First-principles data

| formula | space group | case | measured | method | remark | net magnetic moment [μB/atom] |
|---|---|---|---|---|---|---|
| orthorhombic Cr2OTeI2 | Pmmn | at 1 GPa | - | GGA-PBEsol | - | 1.0 |
| tetragonal Sc4FeCo | P4/mmm | - | - | r²SCAN | - | 0.1 |
| Nb3VO8 | Pmmm | - | - | LDA | - | 0.2 |
| RbCrVCl6 | P-31c | - | - | r²SCAN | - | 0.7 |
| Y5CoHg4 | P4/mmm | at 2 GPa | - | HSE | - | 0.1 |
| rhombohedral Ba3Cr2O8 | R-3m | +0.75% biaxial strain in the (10-10) plane | - | LDA | - | 0.2 |
| Ta3FeCo7Sn | R3m | - | - | SCAN+rVV10 | - | 0.9 |
| rhombohedral Nb2VCr2N5 | R3m | - | - | r²SCAN | - | 0.5 |
| hexagonal Fe2AsTe | P6_3/mmc | - | - | PBEsol+SOC | - | 0.5 |
| monoclinic VBr3 | C2/m | on the lattice of VCl3 | - | r2SCAN+D3(BJ) | - | 0.5 |
| cubic perovskite SrFeO3 | Pm-3m | +1% biaxial strain in the (001) plane | unstrained SrFeO3 (Pm-3m): saturation moment per atom 0.7 μB (in a saturating field, 4 K, pulsed-field magnetization along [111]) | GGA-PBEsol | - | 0.7 |
| rhombohedral Sr2MnGa2O6 | R-3m | at 5 GPa | - | r²SCAN | - | 0.3 |
| trigonal Mo3VSe3Te5 | P3m1 | at 6 GPa | - | rev-vdW-DF2 | - | 0.1 |
| trigonal ordered Hf0.5Zr0.5Fe2 | P-3m1 | on the lattice of HfTiFe4 | - | r²SCAN | doubtful: two programs disagree under PBEsol | 1.2 |
| monoclinic TiZrVTe6 | Cm | -0.8% biaxial strain in the (001) plane | - | rVV10 | - | 0.2 |
| tetragonal MnAu9Co2 | P4/mmm | - | - | GGA-PBEsol | - | 0.6 |
| GdOCl | P4/nmm | +1.5% uniaxial strain along [001] | - | GAM | - | 2.3 |
| EuAg2Ga2 | I4/mmm | - | - | PBEsol+U+SOC | - | 1.4 |
| rhombohedral Fe3Ni5 | R-3m | at 7.5 GPa | - | r²SCAN | - | 1.5 |
| monoclinic Co4Ag3Al | Cm | spins ferromagnetic | - | r2SCAN-L | - | 0.8 |
| orthorhombic CoNiInSb | Pmma | +1.5% biaxial strain in the (100) plane | - | LDA | - | 0.1 |
| tetragonal K2MnCl4Br2 | I4/mmm | - | - | LDA | - | 0.3 |
| tetragonal CsFeSb | P4/nmm | - | - | LDA | - | 0.0 |
| ScTi2As | Cmcm | - | - | HSE | - | 0.4 |